First-principles data

Within r²SCAN+SOC, ZrNiAuAl(10-10) surface [P-3m1, no. 164] (11.0 Å film) is found to have a vacuum work function of 3.82 eV.
A neutral Se vacancy (site 4 of 5) in Ti3Se5 [P-1] (32-atom cell, Ti-rich) was studied in r²SCAN-L (remark: doubtful: it includes the strain energy of another functional's geometry), where its defect formation energy equals 1.38 eV.
A film, in (11-20) orientation, of LiCrSe2 (about 7 Å thick ({110} on the underlying cubic axes), with Cu for the outermost Li) was studied in HSE06 hybrid DFT, where its total magnetic moment per atom equals 0.75 Bohr magnetons per atom.
Within r2SCAN meta-GGA, chalcopyrite ZnSiP2 [I-42d, no. 122] is found to have a unit cell dimension a of 5.373 Å and a cell parameter along the c axis of 10.46 Å. Experiment gives ZnSiP2 (I-42d) a = 5.4, c = 10.441 Å (chalcopyrite, 298 K).
K2PtSb2 [Cmcm, no. 63] was studied in r²SCAN+D3(BJ)-ATM (remark: doubtful), where its electron effective mass equals 0.16 m0.
Within HSE06 hybrid DFT, LiSrAs [Pnma] is found to have a volume of 23.1 Å3/atom. When it is measured, the volume is 23.13 Å³/atom (295 K, diffraction).
Within r2SCAN meta-GGA, Sr_i[0] in Sr3Pd7Si2 [C2/m, no. 12] (36-atom cell, from the pure elements) is found to have a defect formation energy of 4.09 eV.
TiAuAl [I4mm] was studied in PET-MAD-S 1.6 (machine-learned potential), where its bulk modulus B0 equals 121 GPa.
CrNiP [P-62m, no. 189] was studied in r2SCAN meta-GGA, where its unit cell dimension a equals 5.952 Å and its cell parameter along the c axis equals 3.503 Å.
Within DFT-LDA, MgCo3Al2(110) surface [P4/mmm, no. 123] (4.0 Å film) is found to have a N(E) within ~0.2 eV of EF of 1.310 states/eV per atom, a spin polarization P close to the Fermi level of -52.16 % and a largest on-site spin moment of 1.134 μB.
Ge_Al[0] in BaAlGe [P6_3/mmc, no. 194] (48-atom cell, from the pure elements) was studied in HSE06 hybrid DFT (remark: doubtful: it includes the strain energy of another functional's geometry), where its defect formation energy equals 0.00 eV.
PtIn5(110) surface [I4/mcm, no. 140] (10.5 Å film) was studied in HISS, where its theoretical E_gap equals 0.00 eV.